According to DFT (r2SCAN), barium zinc platinum telluride (BaZnPtTe3) [No. 26] has a mean atomic volume of 30 A^3/atom.
According to DFT (r2SCAN), V4MnFe2 intermetallic [No. 123] has a mean atomic volume of 13 A^3/atom.
At the DFT (r2SCAN) level, PdAc2SiO6 [No. 14] shows a mean atomic volume of 15 A^3/atom.
According to r2SCAN+rVV10, K2NiC25N(PF6)F4 [P1] has a mean atomic volume of 13 A^3/atom.
At the DFT-PBEsol level, titanium manganese gallium silicide (Ti6Mn9Ga2Si) [No. 182] shows a mean atomic volume of 13 A^3/atom.
At the r2SCAN+rVV10 level, bismuth copper oxide (BiCu4O3) [No. 2] (spin polarization neglected) shows a mean atomic volume of 13 A^3/atom.
At the r2SCAN+rVV10 level, bismuth gallium oxide (BiGaO2) [No. 14] shows a mean atomic volume of 15 A^3/atom.
At the r2SCAN+rVV10 level, Y2Mn2Te5 [C2/m] shows a mean atomic volume of 33 A^3/atom.
At the DFT (r2SCAN) level, copper tantalum oxide (Cu3TaO4) [No. 2] shows a mean atomic volume of 13 A^3/atom.
According to DFT (r2SCAN), scandium indium titanium sulfide (Sc2In3Ti6S16) [No. 160] has a mean atomic volume of 21 A^3/atom.
According to r2SCAN+rVV10, NiIn2Sn3 [I4cm] (no spin) has a mean atomic volume of 24 A^3/atom.
According to r2SCAN+rVV10, Ir2SiO7 [No. 166] has a mean atomic volume of 12 A^3/atom.
According to r2SCAN+rVV10, CrCl2 [Pnnm] has a mean atomic volume of 22 A^3/atom. As measured, it has a volume of 22.88 Å³/atom (diffraction).
According to DFT-PBEsol, Sc3NbFe6Al2 [Cm] has a mean atomic volume of 14 A^3/atom.
At the DFT (r2SCAN) level, Hf3Pd4Bi4 intermetallic [No. 215] shows a mean atomic volume of 24 A^3/atom.
At the r2SCAN+rVV10 level, GeTa2O7 [No. 62] shows a mean atomic volume of 12 A^3/atom.
According to DFT (r2SCAN), CaBeC2O6 [No. 113] has a mean atomic volume of 13 A^3/atom.
At the r2SCAN+U level, zinc cobalt iron oxide (ZnCo3Fe8O16) [No. 160] shows a mean atomic volume of 11 A^3/atom.
According to r2SCAN+rVV10, AuSnO4B [No. 2] has a mean atomic volume of 13 A^3/atom.
According to DFT (r2SCAN), yttrium indium nitride (YIn2N3) [No. 160] has a mean atomic volume of 16 A^3/atom.
At the r2SCAN+U level, Mg4CoFe10O20 [C2/c] shows a mean atomic volume of 11 A^3/atom.
At the r2SCAN+rVV10 level, Mn2As2Se5 [P63/mmc] shows a mean atomic volume of 22 A^3/atom.
At the r2SCAN+rVV10 level, potassium cobalt arsenide (KCoAs) [No. 129] shows a mean atomic volume of 25 A^3/atom.
At the DFT (r2SCAN) level, IrNiMnScY [No. 129] shows a mean atomic volume of 18 A^3/atom.